SevenNet-l3i5 (machine-learned potential) predicts that Sr2MnFeO6 in P4/mmm (+2.25% shear strain between [110] and [001]) has an E(ε) − E(0) of 1.446 meV/atom and a tangential stress of 1.729 GPa.
GGA-PBE predicts that Hf₂N₂O in Cmc2₁ has a volumetric mass density of 6.554 g/cm3, a mean nearest-neighbor separation of 1.986 Å, a lattice constant a of 10.92 Å, a lattice constant b of 6.382 Å, a lattice constant c of 5.829 Å and an average distance from the Hf site to its 4 nearest neighbors of 2.025 Å.
mBJ gives MgScGaO4 in R3m a m_e* of 0.56 mₑ.
GGA-PBE gives ZrNiLi₂O₄ in C2/m a lattice constant a of 10.07 Å, a lattice constant b of 3.140 Å, a lattice constant c of 5.172 Å, a volumetric mass density of 4.695 g/cm3, a mean nearest-neighbor separation of 2.058 Å and a conventional unit-cell parameter β of 99.81 deg.
PET-OMat-S (machine-learned potential) gives NiZnGe2 in P-3m1 a lowest zone-centre optic mode frequency (negative when imaginary) of 90.55 cm-1.
GGA-PBE predicts that B1 neodymium monosulfide has a volume of 24.2 Å3/atom. Experimentally, NdS (Fm-3m) has a volume of 23.03 Å³/atom (diffraction).
GGA-PBEsol predicts that ordered Zr₀.₂₅Ti₀.₇₅N in R3̄m (-1.6% (0001) biaxial strain) has a lattice constant a of 2.990 Å, a lattice constant c of 30.17 Å, a volumetric mass density of 6.201 g/cm3, a mean nearest-neighbor separation of 2.116 Å, a minimum distance from Zr to its nearest neighbors of 2.237 Å and a d_max from Zr to its first coordination shell of 2.237 Å.
GGA-PBEsol predicts that OsSbSe in P2₁/c (+1.6% (001) biaxial strain) (remark: doubtful) has a hole effective mass (harmonic mean over directions) of 0.834 mₑ.
MACE-MPA-0 (machine-learned potential) gives Sn₂NiPtTi₂ in R3m a bulk modulus of 130 GPa.
PBE+D3(BJ) predicts that InGaS2 in R3m has a m_e* of 0.17 mₑ.
GGA-PBE predicts that Ni₂CoCu₃P₃ in Amm2 (-1% (010) biaxial strain) has a d_max from P to its first coordination shell of 2.519 Å.
r2SCAN meta-GGA gives copper antimony disulphide in R3m (pressurized to 2 GPa) a lattice constant a of 3.655 Å, a lattice constant c of 21.88 Å, a volumetric mass density of 4.909 g/cm3, a mean nearest-neighbor separation of 2.336 Å, a minimum distance from Sb to its nearest neighbors of 2.709 Å and a d_max from Sb to its first coordination shell of 2.745 Å. In the lab, CuSbS2 (orthorhombic, Pnma) at ambient pressure shows a density of 4.98 g/cm³.
GGA-PBE gives a 2D slab of Nb₂SnSe₆ (remark: doubtful: it includes the strain energy of another functional's geometry) a ΔE_f of -0.60 eV per atom.
PET-MAD-S 1.6 (machine-learned potential) gives HfNb₂CN₂ in I4/mmm a volume of 11.3 Å3/atom.
GGA-PBE predicts that a 2D slab of ordered W₀.₅Mo₀.₅Se₁.₅Te₀.₅ (+1.5% uniaxial strain along the shortest lattice vector, other dimensions fixed) has a calculated minimum vertical band gap of 1.224 eV.
CHGNet 0.3.0 (machine-learned potential) predicts that aluminum orthovanadate in I4̄m2 has a volume of 10.5 Å3/atom.